Computed values

ordered CdSe₀.₂₅Te₀.₇₅ [P3m1, no. 156], +2% equibiaxial strain in (0001)
functional: PW91
calculated E_gap: 0.37 eV

half-Heusler yttrium platinum antimonide
functional: PBE
longitudinal sound speed in the polycrystalline material: 4.165 km/s
S-wave velocity of the polycrystalline material: 2.258 km/s
Debye temperature from elastic wave velocities: 259.6 K
experimental value: longitudinal speed of sound 4.409 km/s (polycrystal, 92.4% dense, ultrasonic pulse echo), transverse speed of sound 2.512 km/s (polycrystal, 92.4% dense, ultrasonic pulse echo), Debye temperature 283 K (polycrystal, 92.4% dense, from elastic constants, from ultrasonic pulse-echo speeds of sound)